formula  space group  case  functional  remark  result  experiment
SrZn2F6  C2/m  neutral Zn vacancy, 36-atom cell  r2SCAN  -  mean outward shift of the defect site's first shell of neighbours 0.267 Å; largest shift of a host atom 0.931 Å  -
LaBiAl2O6  Imm2  titanium replacing bismuth (TiBi), 1 in 4  HSE06  -  substitution energy -3.82 eV  -
Mo2BC  Cmcm  (0 0 1) surface plane, 9.1 Å film  MACE-MPA-0 (machine-learned potential)  -  surface energy 2.89 J/m²  -
CaPdCd  Pnma  (0 0 1) surface plane, 8.4 Å film  optB88-vdW  doubtful: it includes the strain energy of another functional's geometry  surface energy 1.04 J/m²  -
BiF3  P-3c1  -  PBEsol  -  formation energy -2.42 eV per atom  BiF3 (phase not stated): formation enthalpy = -910.8 kJ/mol (298 K)
PtSSe  C2/m  sheet, 4 layers  LDA  -  electron affinity 5.02 eV  -
BeZnGe2As4  I-42m  (100) surface, 11.1 Å film  PBEsol  -  work function 4.53 eV  -
ZrTe  -  bromine replacing tellurium (BrTe) in a sheet, 1 in 18  SG4  doubtful  work function 3.50 eV  -
Cd4ZnO5  R3m  -  PBEsol  -  bulk modulus 108 GPa  -
Cu2GeSe3  Cmc21  -  HSE06  -  calculated band gap 0.79 eV  Cu2GeSe3 (Imm2): band gap = 0.8 eV
Ba2Ag2AsSb  P-6m2  (11-20) surface plane, 4.7 Å film  SG4  -  electron affinity 2.57 eV  -
Cs3ClBr2  P-3m1  -  r2SCAN  -  calculated band gap 5.00 eV  -
YCo2BGe  I4mm  (1 0 0) surface plane, 5.6 Å film  vdW-DF3-opt1  -  work function 4.33 eV  -
fergusonite YNbO4  -  aluminum replacing niobium (AlNb), 1 in 4  PBEsol  -  calculated widest gap near the Fermi level 3.390 eV; calculated gap between filled and empty levels 0.000 eV  undoped YNbO4 (C2/c): optical gap = 4.1 eV (absorbance spectrum)
Rb2K2BeAs2  -  slab model of the (11-20) surface, about 8 Å thick (on the ordered crystal's own axes), with Mg for the outermost Be  r2SCAN  -  ionization energy 2.97 eV  -
Y2Pt2In  P4/mbm  -  SCAN+rVV10  doubtful: it includes the strain energy of another functional's geometry  formation energy -1.30 eV per atom  -
Ta2Se  P4/nmm  -  LDA  -  density of states within about 0.4 eV of the Fermi level 0.589 states/eV per atom  -
NbRuGe  P-6m2  neutral ruthenium-on-niobium antisite defect (RuNb), 36-atom cell  vdW-DF3-opt2  -  density of states within about 0.4 eV of the Fermi level 0.542 states/eV per atom  -
SrAs2O6  P63/mcm  (10-11) surface, 7.9 Å film  HSE03  doubtful: it includes the strain energy of another functional's geometry  surface energy 0.71 J/m²  -
eulytine (Bi4Si3O12)  -  niobium replacing bismuth (NbBi), 1 in 8  r2SCAN  doubtful: the run may have ended in a false, metastable or unconverged electronic or spin state  calculated widest gap near the Fermi level 2.621 eV; calculated gap between filled and empty levels 0.000 eV  undoped Bi4Si3O12 (I-43d): optical gap = 4.35 eV (single crystal, transmission cut-off wavelength)
Rb2K2HClBr2  P2/m  -  HSE06  -  calculated band gap 4.59 eV  -
CrIr7  Fm-3m  palladium replacing iridium (PdIr) (next to 12 Ir), 1 in 28  r2SCAN  doubtful  net spin moment of the cell 7.877 μB  -
LaZn3Al  I4mm  (1 0 0) surface plane, 4.3 Å film  PBEsol  -  density of states within about 0.2 eV of the Fermi level 0.888 states/eV per atom  -
YRh4B4  P42/nmc  Ag substituting for Rh, 12.5% Ag  HISS  -  density of states within about 0.4 eV of the Fermi level 0.272 states/eV per atom  -